Compound; Space group; Case; Theory; Remark; Volume [A^3/atom]; experimental value
MgInBi; F4̄3m; -; WC; -; 29.3; -
Ge₄SSeTe₂; R3m; 4.5 GPa; PBEsol; -; 21.5; -
TaNb₂V₃Mn₆; Cmmm; -; PBEsol; doubtful: it relaxed to a cell whose proportions differ from the given one's by over 8%; 12.7; -
PbSn4S5; R-3m; -; PET-OMat-S (machine-learned potential); -; 25.4; -
BeTe; F-43m; -1.2% biaxial strain in the (110) plane; GFN1-xTB (tight binding); -; 21.0; -
Pt₂AgZn; Pmmm; -; MS0; -; 14.8; -
BaLaPd₂; P4/mmm; -; PBEsol; -; 25.7; -
Si5GeP8; Cc; -; PBEsol; -; 20.1; -
FeRh₂In; P4/mmm; -; N12; -; 14.7; -
Sr₂ZnCdO₂Se₂; Cm; -; r²SCAN; -; 22.4; -
ZnCu₂SiS₄; Pmn2₁; -; PBEsol; -; 17.5; volume = 18.26 Å³/atom (296 K, diffraction)
HfTiAu₂; P4mm; -1.5% (001) biaxial strain; r2SCAN+D3(BJ)-ATM; -; 17.7; -
SrCu2Al3; P6/mmm; -; r2SCAN+rVV10; -; 17.8; -
MgAl2O4; Cmcm; -; r2SCAN+rVV10; -; 8.5; MgAl2O4 (Fd-3m): volume = 9.45 Å³/atom (diffraction)
Ru₂RhAl₃; P4/mmm; -; AM05; -; 13.2; -
BeHgS₂; Pmc2₁; -; PET-OMAD-S (machine-learned potential); -; 18.9; -
magnesium telluride; P4₂/mnm; 1 GPa; PET-MAD-S 1.6 (machine-learned potential); -; 34.2; MgTe (P63mc) at ambient pressure: volume = 33.00 Å³/atom (diffraction)
Cs₃SbF₆; R3; -; r²SCAN; -; 23.5; -
GaAl₃Sb₂As₂; Pmm2; -; WC; -; 25.9; -
SnHfS₂Se₂; C2; -; PBEsol; -; 27.1; -
TeO3; R-3c; -0.8% biaxial strain in the (10-10) plane; rMS-RPBEl; -; 12.0; unstrained TeO3 (R-3c): volume = 11.27 Å³/atom (diffraction)
CsRb₂InBr₄; P2/m; +3.6% uniaxial strain parallel to [010]; PBEsol; -; 40.5; -
CaPdRhP₂; I4̄m2; -; PBEsol; -; 15.7; -
Cs₂AuSb; Cmcm; -; r²SCAN; -; 42.6; -
HfSi₃C₄; P4̄m2; -; PET-MAD-S 1.6 (machine-learned potential); -; 11.6; -
TaTiZnGa; I4̄m2; -; r²SCAN; -; 15.5; -
Mg₄Au₄Cd₃Ga; P4̄3m; -; PBEsol; -; 21.4; -
NaLiMg₂B₂N₄; C222; -; PBEsol; -; 13.6; -
Sn₂CGe; P6₃mc; -; HSE06; -; 21.8; -
SnPbGe₂; P3m1; -; HISS; -; 29.4; -
InGa₄Sb₅; R3m; 3 GPa; PBEsol; -; 28.2; -
Ir₅Pt₃; P4/mmm; -; BEEF-vdW; -; 15.1; -